Within r2SCAN meta-GGA, CaTi2SnO6 (Amm2) is found to have a bulk modulus B of 95 GPa.
Within HSE06 hybrid DFT, IrSbSe<sub>4</sub> (P2<sub>1</sub>/c) is found to have a calculated electronic band gap of 1.19 eV.
CoPt<sub>3</sub>Bi<sub>8</sub>(001) (P2/m) (no spin) was studied in r²SCAN+rVV10, where its WF equals 4.09 eV.
MnScO<sub>3</sub> (P2<sub>1</sub>/c) was studied in r2SCAN meta-GGA, where its maximum local moment m<sub>max</sub> equals 3.21 Bohr magnetons, its saturation magnetisation μ_0M_s equals 0.00 T and its magnetic energy difference ΔE = E<sub>other</sub> − E<sub>FM</sub> (lowest-energy other order) equals -12 meV per magnetic atom. Measurements on MnScO3 (hexagonal YMnO3 type, P63cm) find an ordered moment of 4 μB (for Mn, approximate, neutron diffraction).
Within HSE06 hybrid DFT, LaMoO<sub>4</sub> (P2<sub>1</sub>/c) (temperature: 300, grain: 20) is found to have a lattice thermal conductivity along the most conductive direction at room temperature from the Boltzmann transport equation with HSE06 of 2.42 W/m·K, an isotopically pure mean κ<sub>L</sub> at room temperature (HSE06, BTE) of 2.08 W/m·K, a Γ<sub>4ph</sub>/Γ<sub>total</sub> of heat-carrying modes (300 K, BTE, HSE06) of 9.2 %, a phonon mean free path at 50% cumulative lattice thermal conductivity at room temperature (BTE, HSE06) of 6.1 nm, an aa component of the lattice thermal conductivity tensor at room temperature (phonon Boltzmann equation, DFT-HSE06) of 1.92 W/m·K and a lattice thermal conductivity κ<sub>b</sub> at room temperature from HSE06 BTE calculations of 1.89 W/m·K.
B2 BaS(221) was studied in r2SCAN meta-GGA (remark: perhaps lowered by a distortion), where its γ<sub>surf</sub> equals 0.53 J m⁻².
Within r2SCAN meta-GGA, Y5Sn3 (P63/mcm) is found to have a ΔH<sub>f</sub> of -0.87 eV atom⁻¹. In the lab, it shows a formation enthalpy of -582.4 kJ/mol (calorimetry).
Y<sub>2</sub>BiO<sub>2</sub> (I4/mmm) was studied in r2SCAN meta-GGA, where its mean atomic volume equals 20.2 Å3/atom.